{"formula": "LaTeBr", "sg": "Pnma, #62", "xc": "HSE06 hybrid DFT", "calculated band gap [eV]": 1.40}
{"formula": "Ga4PAs2Sb", "sg": "Amm2, #38", "xc": "DFT (PBE)", "volume [Å³ per atom]": 24.5}
{"formula": "Mg2ZnCdO4", "sg": "P-4m2, #115", "case": "periodic 1/1 multilayer", "xc": "DFT (PBEsol)", "energy of formation [eV per atom]": -1.96}
{"formula": "Ga4P2SbAs", "sg": "Cm", "case": "1 + 1 superlattice", "xc": "DFT (PBEsol)", "volume [Å³ per atom]": 22.7}
{"formula": "Pb2FeSe2Te", "sg": "P3m1", "xc": "DFT (PBE)", "net moment [μB per atom]": 0.62}
{"formula": "Cd2Pb2SSeTe2", "sg": "Pm, #6", "case": "periodic 1/1 multilayer", "xc": "DFT (PBE)", "volume [Å³ per atom]": 32.7}
{"formula": "GaSb", "case": "sheet, two layers, parallel, Sb over Ga", "xc": "r²SCAN+D3(BJ)", "work function [eV]": 4.44}
{"formula": "In2Ga2SSe3", "sg": "P3m1, #156", "xc": "PBE+D3(BJ)", "lattice constant a [Å]": 3.847, "lattice constant c [Å]": 16.26, "density [g/cm³]": 5.085, "mean distance to the nearest neighbour [Å]": 2.542, "mean distance from Ga to its 4 nearest neighbours [Å]": 2.505}
{"formula": "TiVSiGe", "sg": "Pmmn, #59", "case": "periodic 1/1 multilayer", "xc": "PET-OMat-S (machine-learned potential)", "energy of formation [eV per atom]": -0.35}
{"formula": "MgLaScO4", "sg": "I4mm, #107", "case": "periodic 1/1 multilayer", "xc": "r2SCAN meta-GGA", "energy of formation [eV per atom]": -3.30}
{"formula": "EuTl2", "sg": "P6_3/mmc, #194", "xc": "PET-OMat-S (machine-learned potential)", "volume [Å³ per atom]": 31.1, "experimental value": "volume = 29.14 Å³/atom (diffraction)"}
{"formula": "AlGaNAs", "sg": "Pmm2", "xc": "DFT (PBE)", "density of states within about 0.4 eV of the Fermi level [states/eV per atom]": 0.149}
{"formula": "Sn2SiGe", "sg": "P2/m, #10", "case": "periodic 1/1 multilayer", "xc": "SCAN", "density of states within about 0.4 eV of the Fermi level [states/eV per atom]": 0.174}
{"formula": "TaV", "sg": "Cmmm", "case": "1 + 1 superlattice", "xc": "DFT (PBE)", "mean distance from Ta to its 8 nearest neighbours [Å]": 2.755}
{"formula": "Ti4Si3Ge", "sg": "Pmmm, #47", "xc": "DFT (PBEsol)", "volume [Å³ per atom]": 14.5}
{"formula": "SrPd2Ge2", "sg": "I4/mmm, #139", "xc": "r2SCAN meta-GGA", "density of states within about 0.4 eV of the Fermi level [states/eV per atom]": 0.512}